Simulation summary

Task: estimate the r2SCAN result for the (11-20) surface of InAlP2 [P3m1] (10.0 Å film).
Answer: electron affinity 3.9 eV

Task: estimate the PBE result for carbon-site phosphorus (site 1 of 2) in HfTa2C3 [No. 12] (1 in 15).
Answer: DOS near EF (about ±0.4 eV) 0.289 states/eV per atom

Task: estimate the r2SCAN result for a sheet of WMoTe4 [Cm] (1 layer).
Answer: ionization potential (IP) 4.9 eV

Measurements on Ge2SSe (alloy, Pnma) find a smallest direct gap of 1.38 eV (polarised absorption and photoreflectance).
Q: What does r2SCAN+rVV10 give for Ge2SSe [P21/m]?
A: The computed smallest valence-to-conduction band gap at the same k-point is 1.290 eV.

Q: What does TPSS give for the (1 0 0) surface plane of ordered PbS0.5Se0.5 [No. 129] (8.6 Å film)?
A: The ionization potential (IP) is 4.5 eV.

Task: estimate the r2SCAN result for Ga3Al2InN6 [No. 157].
Answer: mean high-frequency relative permittivity 5.242, orientationally averaged refractive index in the long-wavelength limit 2.290 and optical anisotropy Δn (ne − no) 0.026

Q: What does PBEsol give for the (11-20) surface plane of Ga2AlAsSb2 [No. 156] (6.4 Å film)?
A: The surface energy per unit area is 0.6 J m-2.

Q: What does PBE give for a neutral vacancy on the tin sublattice in ordered Sn0.2Si0.8C [No. 160] (40-atom cell, from the pure elements) (remark: doubtful: it includes the strain energy of another functional's geometry)?
A: The energy of formation is 3.5 eV.